Computed values

Crystal & Symmetry & Case & expt. & Functional & Remark & Result \\
\hline
MgGeNBi & P3m1 & - & - & r²SCAN & - & density of states within about 0.2 eV of the Fermi level 0.121 states/eV per atom \\
ScAl$_{2}$N$_{3}$ & P3m1 & - & - & LAK & - & computed band gap 3.56 eV \\
Rh$_{6}$AgNi & P$\bar{6}$m2 & - & - & PBEsol & - & density of states within about 0.2 eV of the Fermi level 1.637 states/eV per atom; spin polarisation near the Fermi level -27.06 %; largest spin moment on one atom 0.910 μB \\
HfSiC2 & P63mc & - & - & RPBE & - & mean electron effective mass 0.50 electron masses \\
Ti$_{4}$Pt$_{3}$NiGe$_{4}$ & R3m & - & - & MACE-MPA-0 (machine-learned potential) & - & formation energy -0.79 eV per atom \\
CdSnPBi & R3m & with the lattice vectors of CdSnPSb & - & PET-OMat-S (machine-learned potential) & - & lowest optical phonon at the zone centre (negative if imaginary) 37.06 cm⁻¹ \\
NaVO$_{2}$ & C2/m & (100) biaxial strain, ε = +0.8% & unstrained NaVO2 (C2/m): ordered moment 0.98 μB (powder, for V) & r2SCAN+rVV10 & - & density of states within about 0.4 eV of the Fermi level 0.418 states/eV per atom; largest spin moment on one atom 1.746 μB; energy relative to the unstrained cell 1.426 meV/atom; mean in-plane stress, positive in tension 2.151 GPa \\
Ba$_{2}$SrTi$_{3}$O$_{9}$ & Pmm2 & uniaxial [100] strain of +0.5% & - & r²SCAN & - & volume 12.6 Å³ per atom \\
AgInCuSn & Pm & -2.4% biaxial strain in the (001) plane & - & PET-MAD-S 1.6 (machine-learned potential) & - & volume 19.6 Å³ per atom \\
WMo3C4 & Imm2 & +4.5% shear strain between [001] and [010] & - & optB88-vdW & - & computed band gap 0.00 eV \\
ordered Mg$_{0.5}$Zn$_{0.5}$O & Pmmn & - & Mg0.5Zn0.5O (alloy, P63mc): band gap 4.5 eV (film) & PBEsol & - & computed smallest direct gap 1.982 eV \\
LaPb2TaO6 & R3 & R3 order with 64% unlike pairs & - & PBE & - & density 8.527 g/cm³; mean distance to the nearest neighbour 2.151 Å \\
SnGe$_{2}$N$_{4}$ & R3m & - & - & PBEsol & - & lowest optical phonon at the zone centre (negative if imaginary) 122.1 cm⁻¹ \\
TiTa3 & R-3m & - & - & PBEsol & - & resistivity times mean free path, ρλ (in the basal plane) 4.867 10⁻¹⁶ Ω m²; resistivity times mean free path, ρλ (along c) 4.918 10⁻¹⁶ Ω m² \\
4H-SiC & P63mc & started as P63mc & SiC (R3m): volume 10.33 Å³/atom (diffraction) & MEAM (force field) & - & volume 10.4 Å³ per atom \\
Zn$_{2}$NCl & P3m1 & - & - & PBE+D3(BJ) & doubtful & elastic constant C44 5.88 GPa; Poisson's ratio (Hill average) 0.346 \\
BaCaTi2O6 & P4/mmm & - & - & PBEsol & - & volume 12.0 Å³ per atom \\
PtNi$_{3}$Si$_{4}$ & Pm & (001) biaxial strain, ε = -0.75% & - & r²SCAN & - & computed band gap 0.00 eV \\
ordered Ta$_{0.5}$Nb$_{0.5}$ & Cmmm & with the lattice vectors of TaW & - & PET-OMAD-S (machine-learned potential) & without LO-TO splitting & highest zone-center phonon frequency 199 cm⁻¹ \\
NiGe & Pm$\bar{3}$m & - & - & PBEsol & - & density of states within about 0.2 eV of the Fermi level 0.535 states/eV per atom; mean Fermi velocity 6.277 10⁵ m/s \\
SnSSe & P$\bar{3}$m1 & (0001) biaxial strain, ε = +1% & - & PBE+D3(BJ) & - & lowest optical phonon at the zone centre (negative if imaginary) 28.98 cm⁻¹ \\
TaTiS2Se2 & C2/m & -0.75% biaxial strain in the (100) plane & - & PBE+D3(BJ) & - & lattice constant a 13.12 Å; lattice constant b 3.374 Å; lattice constant c 5.852 Å; density 6.417 g/cm³; mean distance to the nearest neighbour 2.470 Å; shortest distance from Ta to its first shell of neighbours 2.457 Å \\
AlCl3 & C2/m & -0.5% uniaxial strain along [010] & - & PBEsol+D3 & - & energy relative to the unstrained cell 0.119 meV/atom; uniaxial stress, positive in tension -0.385 GPa \\
BaGa2ZrO6 & P4/mmm & - & - & PBEsol & - & hole mass (harmonic mean over directions) 1.091 m_e \\